Computed values

Compound	Symmetry	Method	Result	measured
Sr<sub>2</sub>Zn<sub>3</sub>AlGe<sub>4</sub>	P-4m2, tetragonal	DFT-r2SCAN	electrons per atom (filled shells, Zn 3d) 10; band centre from the Fermi level (filled shells, Zn 3d) -7.92 eV; electrons per atom (filled shells, Al 3p) 2.1; band centre from the Fermi level (filled shells, Al 3p) -4.93 eV; electrons per atom (filled shells, Ge 4s) 1.6; band centre from the Fermi level (filled shells, Ge 4s) -8.75 eV	-
Mg<sub>4</sub>PdCu	I422, tetragonal	DFT-r2SCAN	mean Bader charge (Mg) 1.32 e; mean Bader charge (Pd) -3.10 e; mean Bader charge (Cu) -2.18 e	-
C<sub>22</sub>H<sub>16</sub>F<sub>6</sub>O<sub>2</sub>S<sub>2</sub>	P-1, triclinic	r2SCAN+rVV10	volume 10.3 Å³/atom	volume = 11.29 Å³/atom (298 K, diffraction)
KAs4O6At	P6/mmm	r2SCAN+rVV10	mean Bader charge (K) 0.91 e; mean Bader charge (As) 1.71 e; mean Bader charge (O) -1.20 e; mean Bader charge (At) -0.52 e	-
C28H16Cu2F8N2O10	P-1	r2SCAN+rVV10	formation energy -0.56 eV/atom	-
PaSnN	P4/nmm, tetragonal	DFT-r2SCAN	volume 20.3 Å³/atom	-
L12 TiPd3	Pm-3m	DFT-r2SCAN	mean Bader charge (Ti) 1.58 e; mean Bader charge (Pd) -0.53 e	-
MgRhPtIn	F-43m, cubic	DFT-r2SCAN	mean Bader charge (Mg) 1.62 e; mean Bader charge (Rh) -0.88 e; mean Bader charge (Pt) -1.44 e; mean Bader charge (In) 0.70 e	-